Computed values

DFT-PBEsol gives Rh2CdO4 [Fd-3m] a calculated smallest direct gap of 0.760 eV.

HSE06@PBE gives Al2Ga3InN6 [P-4m2] ((110) biaxial strain, ε = -1.5%) a calculated smallest direct gap of 2.542 eV.

r2SCAN+rVV10 gives Ge8SSe4Te3 [Pm] a calculated smallest direct gap of 0.829 eV.

PW91 predicts that ordered Sc0.8Al0.2N [R-3m] ((0001) biaxial strain, ε = +3%) has a calculated smallest direct gap of 1.357 eV.

mBJ gives ordered Sn0.3125Ge0.0625Si0.625 [P2] ((100) biaxial strain, ε = -1%) a calculated smallest direct gap of 0.517 eV.

mBJ gives Li2PbO2 [C2/c] a calculated smallest direct gap of 3.359 eV.

DFT-PBEsol gives AlGaInN3 [Cm] ((001) biaxial strain, ε = +1.5%) a calculated smallest direct gap of 1.122 eV.

HSE06@PBE gives InGa5Al2N8 [Cm] a calculated smallest direct gap of 2.820 eV.

HSE06@PBE gives β-Si3N4 [P63/m] (+1.6% uniaxial strain along [0001], other dimensions held) a calculated smallest direct gap of 5.732 eV. Experiment gives unstrained Si3N4 (Fd-3m) a band gap of 5.05 eV.

DFT-HSE06 gives ZnPbSeTe [R3m] a calculated smallest direct gap of 1.928 eV.

HSE06@PBE predicts that MoW2O9 [Cmmm] (+2% strain applied along the [010] axis) has a calculated smallest direct gap of 2.549 eV.

DFT-HSE06 gives YGaIn4N6 [Cm] a calculated smallest direct gap of 1.652 eV.

DFT-PBE gives ZrHfPb2O6 [P4/mmm] (keeping the Pb2HfTiO6 lattice) a calculated smallest direct gap of 2.399 eV.

DFT-PBE predicts that YScAlN3 [P3m1] has a calculated smallest direct gap of 1.431 eV.

mBJ predicts that ordered Sn0.25Si0.75O2 [C2] has a calculated smallest direct gap of 5.749 eV.

DFT-r2SCAN predicts that Ti2ZrPb3O9 [Cmm2] has a calculated smallest direct gap of 3.014 eV.